Calculated properties

When orthorhombic CCoY2 [Immm] is calculated with r2SCAN+rVV10, the mean atomic volume is 20.2 Å³ per atom.
We ran r²SCAN on a substitutionally disordered alloy of Y0.25Sn0.75MgCu4 [F-43m] and found that its mean atomic volume is 14.6 Å³ per atom.
We ran r²SCAN on orthorhombic CuNb2O6 [Pbcn] and found that its mean atomic volume is 11.3 Å³ per atom. Measurements on CuNb2O6 (Pbcn) find a volume of 11.26 Å³/atom (diffraction).
When hexagonal C2GaV3 [P6_3/mmc] is calculated with r²SCAN, the mean atomic volume is 10.8 Å³ per atom.